Computed values

With EAM (force field), we obtain for WMo2 in P-3m1 (-2.4% uniaxial strain along [0001]) (remark: without LO-TO splitting) a maximum zone-center phonon frequency (no LO-TO splitting) of 253 cm-1.
Calculations on HfCo6Si2Ge4 in P-6m2 with MACE-MPA-0 (machine-learned potential) (remark: without LO-TO splitting) yield a maximum zone-center phonon frequency (no LO-TO splitting) of 377 cm-1.
With MACE-MPA-0 (machine-learned potential), we obtain for AlN2Ti in P4/mmm, tetragonal (remark: without LO-TO splitting) a maximum zone-center phonon frequency (no LO-TO splitting) of 497 cm-1.
Calculations on HfO2 in Pca21 (+2.4% uniaxial strain along [100]) with PET-OMat-S (machine-learned potential) (remark: without LO-TO splitting) yield a maximum zone-center phonon frequency (no LO-TO splitting) of 719 cm-1. As measured, unstrained HfO2 (P21/c) has a highest zone-centre phonon of 773 cm⁻¹ (Raman scattering).
Calculations on MoTa2 in Fmmm, orthorhombic with GGA-PBEsol (remark: without LO-TO splitting) yield a maximum zone-center phonon frequency (no LO-TO splitting) of 202 cm-1.
With SevenNet-0 (machine-learned potential), we obtain for FeHfLa2S6 in Fm-3m, cubic (remark: without LO-TO splitting) a maximum zone-center phonon frequency (no LO-TO splitting) of 459 cm-1.
Calculations on In6P2As3Sb in Cm with GFN1-xTB (tight binding) (remark: without LO-TO splitting) yield a maximum zone-center phonon frequency (no LO-TO splitting) of 336 cm-1.
Calculations on MgS4SeZn4 in R3m, rhombohedral with PET-MAD-S 1.6 (machine-learned potential) (remark: without LO-TO splitting) yield a maximum zone-center phonon frequency (no LO-TO splitting) of 392 cm-1.
Calculations on Ga2AlP3 in P3m1 with GFN1-xTB (tight binding) (remark: without LO-TO splitting) yield a maximum zone-center phonon frequency (no LO-TO splitting) of 398 cm-1.
Calculations on Al3P2As in Imm2 with MACE-MPA-0 (machine-learned potential) (remark: without LO-TO splitting) yield a maximum zone-center phonon frequency (no LO-TO splitting) of 412 cm-1.
Calculations on CGePb2 in P-4m2, tetragonal with PET-OMAD-S (machine-learned potential) (remark: without LO-TO splitting) yield a maximum zone-center phonon frequency (no LO-TO splitting) of 420 cm-1.
With Stillinger-Weber (force field), we obtain for a 2D sheet of MoS2 (remark: without LO-TO splitting) a maximum zone-center phonon frequency (no LO-TO splitting) of 506 cm-1.
With PET-OMat-S (machine-learned potential), we obtain for CoGe2Mn2Rh in P-6m2, hexagonal (remark: without LO-TO splitting) a maximum zone-center phonon frequency (no LO-TO splitting) of 277 cm-1.
Calculations on CaO3Ti in R3m, rhombohedral (at the lattice parameters of SrTiO3) with GGA-PBEsol (remark: without LO-TO splitting) yield a maximum zone-center phonon frequency (no LO-TO splitting) of 598 cm-1.
Calculations on Ga2LiPd in Fm-3m, cubic with GGA-PBEsol (remark: without LO-TO splitting) yield a maximum zone-center phonon frequency (no LO-TO splitting) of 358 cm-1.
Calculations on Al2LiRh in Fm-3m, cubic (+2% (001) biaxial strain) with GGA-PBEsol (remark: without LO-TO splitting) yield a maximum zone-center phonon frequency (no LO-TO splitting) of 451 cm-1.
With Stillinger-Weber (force field), we obtain for Zn3SeTe2 in I-4m2 (remark: without LO-TO splitting) a maximum zone-center phonon frequency (no LO-TO splitting) of 308 cm-1.
With PBEsol+SOC, we obtain for Au3Bi in Fm-3m, cubic (remark: without LO-TO splitting) a maximum zone-center phonon frequency (no LO-TO splitting) of 82 cm-1.
With SevenNet-l3i5+D3(BJ) (machine-learned potential), we obtain for HfS4Sn in P2/m, monoclinic (+3% (100) biaxial strain) (remark: without LO-TO splitting) a maximum zone-center phonon frequency (no LO-TO splitting) of 311 cm-1.
Calculations on hieratite (F6K2Si) with GGA-PBEsol (remark: without LO-TO splitting) yield a maximum zone-center phonon frequency (no LO-TO splitting) of 724 cm-1. Measurements on it find a highest zone-centre phonon of 722 cm⁻¹ (cubic, powder, infrared and INS).
With MEAM (force field), we obtain for CoCu in P63/mmc, hexagonal (remark: without LO-TO splitting) a maximum zone-center phonon frequency (no LO-TO splitting) of 229 cm-1.
With GGA-PBEsol, we obtain for Be4Se3Te in P-43m, cubic (remark: without LO-TO splitting) a maximum zone-center phonon frequency (no LO-TO splitting) of 615 cm-1.
Calculations on LiAgH2 in R-3m with DFT-LDA (remark: without LO-TO splitting) yield a maximum zone-center phonon frequency (no LO-TO splitting) of 972 cm-1.
Calculations on NW in P-6m2, hexagonal (at the lattice parameters of NbN) with PET-OMat-S (machine-learned potential) (remark: without LO-TO splitting) yield a maximum zone-center phonon frequency (no LO-TO splitting) of 330 cm-1.
Calculations on C in Fd-3m, cubic (+1% (001) biaxial strain) with AIREBO (force field) (remark: without LO-TO splitting) yield a maximum zone-center phonon frequency (no LO-TO splitting) of 1621 cm-1. Experiment gives unstrained C (diamond, Fd-3m) a highest zone-centre phonon of 1332 cm⁻¹ (single crystal, Raman).
With PET-MAD-S 1.6 (machine-learned potential), we obtain for HgS2Zn in P63mc, hexagonal (remark: without LO-TO splitting) a maximum zone-center phonon frequency (no LO-TO splitting) of 323 cm-1.
Calculations on Pb3S4Sn in Pm-3m, cubic (at the lattice parameters of SnPb3Se4) with GGA-PBEsol (remark: without LO-TO splitting) yield a maximum zone-center phonon frequency (no LO-TO splitting) of 106 cm-1.
Calculations on GaIn4P4As in R3m with SevenNet-0 (machine-learned potential) (remark: without LO-TO splitting) yield a maximum zone-center phonon frequency (no LO-TO splitting) of 332 cm-1.
With PET-MAD-S 1.6 (machine-learned potential), we obtain for Cs2IPRb2 in R-3m, rhombohedral (remark: without LO-TO splitting) a maximum zone-center phonon frequency (no LO-TO splitting) of 170 cm-1.
Calculations on Al2B6Ni in C2/m, monoclinic with MACE-MPA-0 (machine-learned potential) (remark: without LO-TO splitting) yield a maximum zone-center phonon frequency (no LO-TO splitting) of 704 cm-1.
Calculations on BaO6SrZr2 in Amm2, orthorhombic with GGA-PBEsol (remark: without LO-TO splitting) yield a maximum zone-center phonon frequency (no LO-TO splitting) of 753 cm-1.
With PET-OMat-S (machine-learned potential), we obtain for Ag2S4SnSr in C2/m, monoclinic (remark: without LO-TO splitting) a maximum zone-center phonon frequency (no LO-TO splitting) of 252 cm-1.